First-principles data

| formula | space group | system | functional | remark | volume [Å³ per atom] | experiment |
|---|---|---|---|---|---|---|
| ordered Zr0.5Ti0.5Ge | Pmmn, No. 59 | - | PBEsol | - | 17.2 | - |
| AlAg | P-6m2, No. 187 | biaxially strained by +2.4% in the (0001) plane | EAM (force field) | doubtful: it relaxed to a cell whose proportions differ from the given one's by over 8% | 17.3 | unstrained AlAg (R-3m): volume = 17.18 Å³/atom (diffraction) |
| VPb3 | Pm-3n | - | PBEsol | - | 25.6 | - |
| CdPbS2 | P3m1, No. 156 | - | PBE | - | 30.5 | - |
| Fe2Co2Au3 | I4mm | - | EAM (force field) | doubtful: it relaxed to a cell whose proportions differ from the given one's by over 8% | 13.6 | - |
| ScInAl4N6 | Cm | +1.5% biaxial strain in the (010) plane | PBEsol | - | 12.0 | - |
| Sn2CuAg | Pmma, No. 51 | - | PBE | - | 22.1 | - |
| Al2CuO2S2 | Imma, No. 74 | +0.5% axial strain in the [010] direction | SevenNet-l3i5 (machine-learned potential) | - | 12.9 | - |
| IrPtSi2 | P21/m | - | PBE | - | 14.9 | - |
| ordered GaP0.5As0.5 | P-4m2, No. 115 | biaxially strained by +0.5% in the (100) plane | PBEsol | - | 21.5 | - |
| Cd2SSe | R-3m | - | PET-MAD-S 1.6 (machine-learned potential) | - | 21.5 | - |
| CdY2Se4 | P3m1, No. 156 | under 1.5 GPa pressure | SevenNet-0 (machine-learned potential) | - | 33.3 | - |